compound & space group & case & method & volume [Å^3/atom] & measured \\
\hline
CdHg$_2$S$_3$ & P3m1 & - & GGA-PBE & 26.7 & - \\
ZrBeSi & P63/mmc & -3% biaxial strain in the (11-20) plane & PET-MAD-S 1.6 (machine-learned potential) & 13.9 & - \\
rutile MgF$_2$ & - & - & PET-MAD-S 1.6+D3(BJ) (machine-learned potential) & 10.7 & volume = 10.88 Å³/atom (diffraction) \\
PbSnSeTe & P4/mmm & at 1 GPa & GGA-PBEsol & 29.5 & - \\
Zr$_5$Al$_2$C$_3$ & R-3m & +0.8% biaxial strain in the (11-20) plane & GGA-PBEsol & 16.4 & - \\
hexagonal Ce$_3$Al & - & - & PET-OMat-S (machine-learned potential) & 25.9 & volume = 29.27 Å³/atom (diffraction) \\
ScCdInO$_4$ & Imma & +1.5% uniaxial strain along [100] & GGA-PBE & 14.1 & - \\
InAlAsBi & Pmm2 & - & r²SCAN & 30.2 & - \\
GeScSbSe2Te2 & I-4m2 & +2.4% uniaxial strain along [001] & GGA-PBE & 29.1 & - \\
Ti2Ta2NbVC6 & Amm2 & -3% uniaxial strain along [001] & GGA-PBEsol & 10.1 & - \\
WAl$_2$ & Cmmm & - & r²SCAN & 15.0 & - \\
CdSnP$_2$ & R3m & -1.5% uniaxial strain along [0001] & GGA-PBEsol & 25.1 & - \\
K2MgC2O6 & R-3m & - & MACE-MPA-0 (machine-learned potential) & 12.9 & - \\
rock-salt GaN & - & - & GGA-PBEsol & 9.4 & GaN (P63mc): volume = 11.52 Å³/atom (diffraction) \\
GaAl$_2$H$_9$ & P-3m1 & - & GGA-PBE & 10.3 & - \\
GeSi$_5$ & I-4m2 & - & GGA-PBE & 20.9 & - \\
Sr$_2$PbHf$_3$O$_9$ & P4/mmm & at 4 GPa & MACE-MPA-0 (machine-learned potential) & 13.9 & - \\
ordered Hf$_{0.25}$Zr$_{0.75}$O$_2$ & Cmmm & - & PBEsol+U & 12.6 & - \\
BaSb$_2$ & P6/mmm & - & GGA-PBEsol & 34.6 & BaSb2 (P21/m): volume = 35.13 Å³/atom (diffraction) \\
LiCdF$_3$ & Pm-3m & - & r²SCAN & 9.8 & - \\
LiLaAg$_2$ & P4/mmm & - & GGA-PBE & 23.9 & - \\
cotunnite-type CaF$_2$ & - & - & DFT-LDA & 11.5 & CaF2 (Fm-3m): volume = 13.59 Å³/atom (298 K, diffraction) \\
TiGeO4 & P-421m & - & CHGNet 0.3.0+D3(BJ) (machine-learned potential) & 10.0 & - \\
CuAlSSe & R3m & - & PBEsol+D3(BJ) & 19.3 & - \\